Task: estimate the DFT (r2SCAN) result for Ag5Al2O4 in P-3m1.
Answer: V/N 12.7 Å³ per atom

Task: estimate the r2SCAN+rVV10 result for Rb2GeS3 in C2/m, No. 12.
Answer: density 3.14 g cm⁻³, energy relative to the most stable decomposition products -28 meV/atom and E_coh 3.62 eV atom⁻¹

Task: estimate the r2SCAN, quasi-harmonic to first order result for Mg6CoO7 in R-3, No. 148.
Answer: direction-averaged linear expansion coefficient αL(300 K) computed with the r2SCAN functional 10.7 ppm/K, average linear thermal expansion coefficient from 300 to 1000 K calculated with r2SCAN 12.8 ppm/K, r2SCAN Grüneisen parameter γ at 300 K 1.58 and thermal pressure coefficient αK_T at 300 K calculated with r²SCAN 5.28 MPa/K

Q: What does rev-vdW-DF2 give for Hf3BiSe (001) in P4/nmm, No. 129?
A: The surface energy γ is 0.22 J/m2.

Task: estimate the DFT (r2SCAN) result for ScTa2C3 in C2/m.
Answer: formation energy per atom -0.83 eV atom⁻¹

Q: What does DFT (r2SCAN) give for Tl7Sc9O24 (111) in P-1, No. 2?
A: The surface energy γ is 0.77 J/m2.

Q: What does hybrid DFT (HSE06) give for TaSi4N7 in F-43m?
A: The V/N is 11.3 Å³ per atom.

Q: What does DFT (r2SCAN) give for the nitrogen interstitial in Zr2Ga3 in Fdd2, No. 43 (remark: in a cell of 20 atoms)?
A: The N binding energy (one added atom) is 0.52 eV and the lattice volume expansion due to a single nitrogen interstitial is 11.3 Å³.

Q: What does DFT (r2SCAN) give for MnCo2 (103) in I4/mmm, No. 139?
A: The vacuum work function is 4.52 eV.

Task: estimate the r2SCAN+rVV10 result for interstitial Cu in Hg2GeTe4 in I-4.
Answer: lattice volume expansion due to a single copper interstitial 19.6 Å³ and M_tot(host cell + one Cu atom) − M_tot(host cell) 0.00 μB

Task: estimate the hybrid DFT (HSE06) result for chalcopyrite CdSiAs2 in I-42d.
Answer: hole Fermi surface complexity factor (HSE06) 1.0, smallest principal hole effective mass (HSE06) 0.17 m_0, HSE06 hole effective mass along the heaviest direction 0.43 m_0, HSE06 minimum direct VB1–VB2 splitting near the VBM 0.21 eV, assured p-type complexity factor at the HSE06 level 1.0 and assured m*_DOS,h (HSE06) 0.29 m_0

Q: What does r2SCAN+U give for the neutral titanium vacancy in Lu3TiO6 in Ia-3, No. 206?
A: The change in total supercell magnetisation on introducing a vacancy is -4 μB.

Task: estimate the DFT (r2SCAN) result for ordered Zn2BeSn1.25Si1.75N6 in P1, No. 1.
Answer: formation energy per atom -0.69 eV atom⁻¹

Task: estimate the DFT (PBEsol) result for MgIrGa in Pnma, No. 62.
Answer: net magnetization 0.00 μB/atom

Task: estimate the r2SCAN+rVV10 result for HgAl2S4 in I-42m, No. 121.
Answer: modulus of rigidity 22 GPa and E-modulus 56 GPa

Q: What does DFT-LDA give for In2Ti4N3 in R-3m, No. 166?
A: The formation energy per atom is -1.53 eV atom⁻¹.

Task: estimate the r2SCAN+rVV10 result for HfTa3Ge2C3 in P3m1, No. 156.
Answer: net magnetization 0.00 μB/atom

Task: estimate the DFT (r2SCAN) result for Y2ZrSi2 in P4/mbm, No. 127.
Answer: formation energy per atom -0.77 eV atom⁻¹

Q: What does HSE06+D3 give for Cu2BeSiTe4 in I-42m?
A: The net magnetization is 0.00 μB/atom.

Task: estimate the DFT (r2SCAN) result for SrZnAsF in P4/nmm, No. 129.
Answer: density 5.35 g cm⁻³, energy relative to the most stable decomposition products -17 meV/atom and E_coh 3.86 eV atom⁻¹

Task: estimate the r2SCAN+rVV10 result for AgPt2O4 in R-3m.
Answer: V/N 13.1 Å³ per atom

Task: estimate the r2SCAN+rVV10 result for CsPtGa4Sn2 in P4/mmm, No. 123.
Answer: formation energy per atom -0.27 eV atom⁻¹

Q: What does r2SCAN+U ΔSCF, scaled to measurement give for BaMg2Ga2N4 in P4/m, No. 83?
A: The estimated energy of the first Ce³⁺ 4f–5d absorption band is 2.24 eV.

Task: estimate the DFT (r2SCAN) result for YIr2Si2 in I4/mmm, No. 139.
Answer: V/N 16.4 Å³ per atom
In experiments on YIr2Si2 (P4/nmm), the volume is 16.12 Å³/atom (293 K, diffraction).